formula & symmetry & system & experimental value & theory & volume [Å3/atom] \\
\hline
NbIrSi & No. 62 & - & volume = 14.76 Å³/atom (diffraction) & r2SCAN & 14.8 \\
Ti₅Al₁₁ & No. 99 & +1.2% axial strain in the [110] direction & - & r2SCAN & 15.8 \\
Hf₅Mo₂ & No. 139 & - & - & SevenNet-l3i5 (machine-learned potential) & 20.8 \\
Li₂YbErF₈ & No. 82 & - & - & PBEsol & 11.5 \\
Si5Ge3Sn2 & Cm & -1.5% uniaxial strain along [001] & - & PBEsol & 23.1 \\
ordered CuS₀.₈Te₀.₂ & No. 82 & - & - & LDA & 17.7 \\
Ga₂Au₂Sn & No. 156 & - & - & PET-MAD-S 1.6 (machine-learned potential) & 21.3 \\
MgFePd₆ & No. 123 & +2% biaxial strain parallel to (001) & - & EAM (force field) & 15.2 \\